Computed values

[r2SCAN+U] BaCeO3 in Pnma: volume = 17.1 Å³ per atom [experiment: volume = 17.02 Å³/atom (298 K, diffraction)]
[DFT (r2SCAN)] TcP2O6 in C2/c: bulk modulus = 44 GPa
[DFT (r2SCAN)] MoN in P63/mmc: volume = 10.0 Å³ per atom [experiment: MoN (P63mc): volume = 10.01 Å³/atom (diffraction)]
[DFT (r2SCAN)] NaMn3Ir2As in P4/nmm: net magnetic moment = 0.00 μB per atom
[hybrid DFT (HSE06)] GaO4V in P42/nmc: theoretical band gap = 4.16 eV
[DFT (r2SCAN)] gamma2-Al8Mn5 in R3m: shear modulus = 62 GPa, Young's modulus = 150 GPa
[r2SCAN+rVV10] ordered Cs0.5Rb0.5Sn0.5Ge0.5I2Br in P21: volume = 40.9 Å³ per atom
[HSE06 without dispersion (on r2SCAN+D4's structures)] Ir4Li3Te12Zr2 in P2/m, scheme: MBD-FI, parts: layers: exfoliation energy in HSE06 without a dispersion term = 11.3 meV/Å²
[DFT (r2SCAN)] C2Nb5 in C2/c: formation energy = -0.42 eV per atom
[DFT (LDA)] GaNi4Si7 in P-43m: shear modulus = 68 GPa, Young's modulus = 180 GPa
[DD-RSH-CAM with spin-orbit coupling] BaHf4Lu2S12 in C2/m: theoretical band gap = 2.89 eV
[r2SCANh] Sr5Cu12ZrSi6Se24 in C2: volume = 23.1 Å³ per atom